In₃AlAs₂Sb₂ [Pmm2], +2% axial strain in the [010] direction by GGA-PBEsol => minimum optical phonon frequency ω_min at the Γ point (imaginary modes negative) 35.27 1/cm
ordered Sn₀.₂Si₀.₈ [R3̄m] by GGA-PBEsol => minimum optical phonon frequency ω_min at the Γ point (imaginary modes negative) 45.00 1/cm, average lattice thermal conductivity at room temperature 37.79 W/m·K, κL (⊥ c, 300 K) 46.82 W/m·K, κL,c(300 K) 19.72 W/m·K, average κL at room temperature (isotopically pure) 41.53 W/m·K
beta-Si3N4 [P63/m], +1% uniaxial strain along [0001] by r²SCAN => minimum optical phonon frequency ω_min at the Γ point (imaginary modes negative) 183.0 1/cm, average lattice thermal conductivity at room temperature 196.4 W/m·K, κL (⊥ c, 300 K) 135.3 W/m·K, κL,c(300 K) 318.6 W/m·K, average κL at room temperature (isotopically pure) 206.8 W/m·K [measured: unstrained Si3N4 (P63/m): thermal conductivity 30 W/(m K) (ceramic, hot-pressed, average of commercial grades), thermal conductivity 69 W/(m K) (in the basal plane, 300 K); unstrained Si3N4 (β, P63/m): thermal conductivity 180 W/(m K) (along c, from thermal diffusivity)]
CsNa₂Bi [Fm3̄m] by PET-OMat-S (machine-learned potential) => minimum optical phonon frequency ω_min at the Γ point (imaginary modes negative) 47.78 1/cm
SrCu2O2 [I41/amd], -1% uniaxial strain along [001] by GGA-PBEsol => minimum optical phonon frequency ω_min at the Γ point (imaginary modes negative) 51.52 1/cm, mean electronic dielectric constant ε∞ 6.280, long-wavelength index of refraction (isotropic average) 2.506, ne − no -0.078
SrCuIn₂Ge [I4mm], same cell size and shape as SrAuIn₂Ge by GGA-PBEsol => minimum optical phonon frequency ω_min at the Γ point (imaginary modes negative) 70.24 1/cm
Mg₂Hg₂ZnTe₅ [R3m] by PET-OMat-S (machine-learned potential) => minimum optical phonon frequency ω_min at the Γ point (imaginary modes negative) 16.24 1/cm, average lattice thermal conductivity at room temperature 1.663 W/m·K, κL (⊥ c, 300 K) 1.913 W/m·K, κL,c(300 K) 1.162 W/m·K, average κL at room temperature (isotopically pure) 1.677 W/m·K
TiPtZnIn [F-43m] by MACE-MPA-0 (machine-learned potential) => minimum optical phonon frequency ω_min at the Γ point (imaginary modes negative) 94.74 1/cm
ZrAuAl [P63/mmc], +1.5% uniaxial strain along [11-20] by HSEsol => minimum optical phonon frequency ω_min at the Γ point (imaginary modes negative) -117.4 1/cm
TiSiC₂ [P3m1], under an applied pressure of 6 GPa by GGA-PBEsol => minimum optical phonon frequency ω_min at the Γ point (imaginary modes negative) 207.2 1/cm, average lattice thermal conductivity at room temperature 85.58 W/m·K, κL (⊥ c, 300 K) 101.1 W/m·K, κL,c(300 K) 54.61 W/m·K, average κL at room temperature (isotopically pure) 90.97 W/m·K
RbCu₂VS₄ [Ama2], [100]–[010] shear strain: +2.25% by GGA-PBEsol => minimum optical phonon frequency ω_min at the Γ point (imaginary modes negative) 47.22 1/cm
BaPdZn₂Si [I4mm], [110]–[001] shear strain: +4.5% by r²SCAN => minimum optical phonon frequency ω_min at the Γ point (imaginary modes negative) 78.29 1/cm